Computed values

BiTlTe2 in R-3m, no. 166 by revPBE -> calculated smallest direct gap 0.509 eV
ramsdellite MnO2, biaxial ε∥ = +3%, (001) plane by PBE+U -> calculated band gap 1.54 eV [experimental value: unstrained MnO2 (β, P42/mnm): band gap 0.26 eV]
Ni3PdCo2 in P3m1, no. 156, biaxial ε∥ = -4.5%, (0001) plane by DFT-LDA -> net moment 0.89 μB per atom
GaZnInO4 in R3m, on the lattice of GaCdInO4 by DFT (PBEsol) -> calculated band gap 0.80 eV [experimental value: unstrained GaZnInO4 (R-3m): band gap 3.27 eV (powder, optical gap)]
AlBNAs in P-6m2, no. 187 by PBE+D3 -> bulk modulus 71 GPa
Al2LuLaO6 in I-42m, no. 121, (001) biaxial strain, ε∥ = +3%, ε⊥ = 0 by DFT (PBEsol) -> mean electron mass 0.79 electron masses
Mn4NaKO9 in C2/m, no. 12 by r2SCAN meta-GGA -> largest spin moment on one atom 2.970 μB
AlCo in R-3m, no. 166 by DFT (PBE) -> density 5.739 g/cm³, mean distance to the nearest neighbour 2.500 Å, lattice constant a 2.715 Å, lattice constant c 11.68 Å, shortest distance from Co to another atom 2.500 Å [experimental value: AlCo (cubic, Pm-3m): density 6.04 g/cm³ (theoretical density)]
wurtzite InP in P63mc, no. 186 by vdW-DF-C09 -> shear modulus (Hill average) 29.57 GPa, Young's modulus (Hill average) 76.91 GPa, elastic constant C11 107.2 GPa, elastic constant C12 48.07 GPa, elastic constant C13 35.65 GPa [experimental value: InP (zincblende, F-43m): shear modulus 36.5 GPa (isotropic polycrystal average), Young's modulus 93.8 GPa (isotropic polycrystal average)]
InLiO in P4/mmm by MS2 -> density of states within about 0.4 eV of the Fermi level 0.155 states/eV per atom
AlGaScN3 in I4mm, no. 107 by MS2 (remark: doubtful) -> mean electron mass 0.31 electron masses
Al2Zn in P-3m1, no. 164, (0001) biaxial strain, ε∥ = -3%, ε⊥ = 0 by DFT (PBE) -> density of states within about 0.2 eV of the Fermi level 0.349 states/eV per atom, mean Fermi velocity 12.54 10⁵ m/s, energy relative to the unstrained cell 21.78 meV/atom, mean in-plane stress, positive in tension -7.245 GPa
SnMgO3 in C2/m, no. 12 by DFT (PBEsol) (remark: doubtful) -> hole mass (harmonic mean over directions) 2.453 m_e
MnAg2F4 in Fmmm, no. 69 by DFT (PBEsol) (remark: doubtful) -> density of states within about 0.4 eV of the Fermi level 0.172 states/eV per atom
Pt2Si in P63/mmc, no. 194 by DFT-LDA (remark: doubtful: it includes the strain energy of another functional's geometry) -> energy of formation -0.44 eV per atom [experimental value: Pt2Si (I4/mmm): formation enthalpy -213.4 kJ/mol]
Co3Ir in R-3m, no. 166 by r2SCAN meta-GGA -> net moment 1.60 μB per atom
Zr2Te3 in R-3, no. 148, uniaxial strain ε = +0.5% along [0001] by DFT (PBEsol) -> volume 27.1 Å³ per atom
SnCdGe2O7 in C2, no. 5, biaxial ε∥ = -0.8%, (001) plane by HSE06@PBE -> calculated smallest direct gap 3.891 eV
ordered InTe0.5Se0.25S0.25 in P3m1, no. 156, biaxial ε∥ = +1.5%, (0001) plane by DFT-LDA -> energy relative to the unstrained cell 2.534 meV/atom, mean in-plane stress, positive in tension 0.938 GPa
AlScYN3 in Imm2, no. 44 by DFT (PBE) (remark: without LO-TO splitting) -> top optical phonon 593 cm⁻¹
Mg3SeTe2 in Imm2, no. 44, biaxial ε∥ = +1.5%, (010) plane by DFT (PBEsol) -> lowest optical phonon at the zone centre (negative if imaginary) 49.76 cm⁻¹
CrCoSrF7 in C2, no. 5 by PBE+U -> net moment 0.00 μB per atom
cubic perovskite CsGeCl3 by r2SCAN meta-GGA -> density 3.546 g/cm³, mean distance to the nearest neighbour 2.851 Å, lattice constant a 5.266 Å, mean distance from the Cl site to its 2 nearest neighbours 2.633 Å [experimental value: a = 5.475 Å (cubic, 448 K); CsGeCl3 (hexagonal): density 3.15 g/cm³ (298 K)]
InKSe2 in P-4m2, no. 115 by optB88-vdW -> lowest optical phonon at the zone centre (negative if imaginary) 39.17 cm⁻¹
AlVAs2I2 in Amm2, -1.5% uniaxial strain along [100] by DFT-LDA -> net moment 0.00 μB per atom
NbYO4 in P-4m2, no. 115 by DFT (PBE) (remark: doubtful: it includes the strain energy of another functional's geometry) -> energy of formation -2.99 eV per atom
CSi5 in Imm2, at 2 GPa by DFT-LDA -> density of states within about 0.2 eV of the Fermi level 0.074 states/eV per atom
HfBi2PbO6 in Pmm2, no. 25 by DFT (PBEsol) -> mean electron mass 0.59 electron masses
Ga3In2AlN6 in Cm, no. 8 by WC -> mean electron mass 0.12 electron masses
SnSrO3 in R-3, no. 148, at the lattice parameters of CdSnO3 by PBE+D3(BJ) -> calculated band gap 3.44 eV [experimental value: unstrained SnSrO3 (orthorhombic perovskite, Pnma): band gap 4.27 eV (indirect)]
ordered Hg0.8Mg0.2Se0.2Te0.8 in R3m, no. 160 by r²SCAN+D3(BJ) -> energy of formation -0.34 eV per atom
CdZnS2 in P-4m2, +0.75% biaxial strain in the (001) plane by Stillinger-Weber (force field) -> energy relative to the unstrained cell 0.978 meV/atom, mean in-plane stress, positive in tension 0.937 GPa